orthorhombic PbSi<sub>2</sub>Ge<sub>3</sub> (space group No. 44), on the lattice of SnSi2Ge3; HSE (remark: doubtful); calculated smallest direct gap: 0.678 eV
rhombohedral lanthanum aluminate, +0.75% shear strain between [1-100] and [11-20]; HSE (remark: doubtful: the cell may not be fully relaxed); calculated smallest direct gap: 5.255 eV; vs measured: unstrained LaAlO3 (perovskite, R-3c): band gap 5.6 eV
hexagonal RbCdP (space group No. 194), on the lattice of KCdP; DFT-LDA; calculated smallest direct gap: 0.535 eV
monoclinic lithium peroxide (space group No. 12), at 3 GPa; r²SCAN; calculated smallest direct gap: 3.515 eV; vs measured: LiO (P63/mmc) at ambient pressure: optical gap 3.0 eV (powder, 295 K, UV/Vis diffuse reflectance)
tetragonal lead dioxide (space group No. 141); HSE (remark: doubtful); calculated smallest direct gap: 1.565 eV
Na2SnCd2Te4 (space group C2/m); GGA-PBEsol; calculated smallest direct gap: 0.972 eV
hexagonal NaCuF<sub>2</sub> (space group No. 194); TASK; calculated smallest direct gap: 1.220 eV
cubic NaK<sub>3</sub>TiS<sub>4</sub> (space group No. 215); LAK; calculated smallest direct gap: 2.077 eV
monoclinic SrAg<sub>2</sub>SiSTe<sub>3</sub> (space group No. 8); HSE; calculated smallest direct gap: 1.936 eV
chalcopyrite-ordered InGaAs<sub>2</sub>; HSE; calculated smallest direct gap: 0.770 eV; vs measured: Ga0.5In0.5As (alloy, F-43m): band gap 0.81 eV
ilmenite-type zinc metatitanate (space group No. 148), +2.4% biaxial strain in the (0001) plane, other dimensions held; HSE; calculated smallest direct gap: 4.732 eV; vs measured: unstrained ZnTiO3 (R-3): band gap 3.06 eV
monoclinic Sr<sub>3</sub>Al<sub>2</sub>As<sub>3</sub>P (space group No. 5); HSE; calculated smallest direct gap: 1.871 eV
rhombohedral RbVCl<sub>6</sub> (space group No. 148); HSE; calculated smallest direct gap: 2.033 eV
Sn5SSe3Te (space group I4mm); rVV10 (remark: doubtful: the gap is so narrow that the bands may be crossed or inverted); calculated smallest direct gap: 0.202 eV
Al4PAsSb2 (space group R3m); HISS; calculated smallest direct gap: 1.542 eV
orthorhombic Ag<sub>2</sub>ScF<sub>5</sub> (space group No. 71), at 1.5 GPa; r²SCAN; calculated smallest direct gap: 2.096 eV